## Y2BiO2 (I4/mmm), +3.6% uniaxial strain along [100], other dimensions held
OFR2 results
density of states within about 0.2 eV of the Fermi energy: 0.134 states/eV per atom

## Zr2N2O (I4/mmm), +3% biaxial strain parallel to (100), zero out-of-plane strain
PBEsol results
wavenumber of the lowest-lying optical phonon at the Brillouin zone centre (negative if imaginary): 194.0 cm⁻¹
average high-frequency dielectric constant: 5.934
n_∞ (orientational average): 2.436

## SiSe2 (P-3m1), +2.25% biaxial strain in the (0001) plane, other dimensions held
TASK results
calculated minimum direct energy gap: 2.099 eV

## K2H2Te (C2/c)
PBEsol results
remark: without LO-TO splitting
highest Γ-point phonon frequency: 4025 cm⁻¹

## Ba3RuO5 (Immm)
PBEsol results
net magnetization: 0.09 μB per atom

## Ca2IrInO6 (C2/m)
LDA results
net magnetization: 0.16 μB per atom

## GdZn2SiGe (P4/nmm)
r2SCAN results
density of states within about 0.4 eV of the Fermi energy: 0.331 states/eV per atom
spin polarization ratio near the Fermi energy: -9.95 %
maximum local spin moment: 6.814 μB

## LaYO3 (Pm-3m)
HSE06 results
calculated VBM–CBM gap: 3.47 eV

## Li2CaMgF6 (R3)
vdW-DF results
calculated VBM–CBM gap: 7.27 eV

## CdAs2 (I4122), -1% biaxial strain in the (110) plane
PBEsol results
calculated minimum direct energy gap: 0.853 eV

## ZnP2 (Pna21), at p = 20 GPa
r2SCAN results
average volume per atom: 16.5 Å3/atom
measured: ZnP2 (P43212) at ambient pressure: volume = 19.82 Å³/atom (diffraction)

## KAlSeS (P-1), P-1-ordered, unlike-pair fraction 71%
TM results
remark: doubtful: it includes the strain energy of another functional's geometry
ΔE vs. C2 order: 0.182 meV per atom

## ordered InP0.2As0.8 (R-3m)
r2SCAN results
a-axis lattice constant: 3.978 Å
cell parameter along the c axis: 49.32 Å
crystallographic density D_x: 6.669 g/cm³
average distance from each atom to its closest neighbor: 2.809 Å

## InSb2Al2P5 (C2221)
SevenNet-0 (machine-learned potential) results
average volume per atom: 24.8 Å3/atom

## TiNi4Pt5 (P4/mmm)
WC results
density of states within about 0.2 eV of the Fermi energy: 1.442 states/eV per atom
spin polarization ratio near the Fermi energy: -28.46 %
maximum local spin moment: 0.617 μB

## La3AsS3 (P21/m), ε = +1.6% along [001], all other strain components zero
SCAN0 results
calculated minimum direct energy gap: 1.753 eV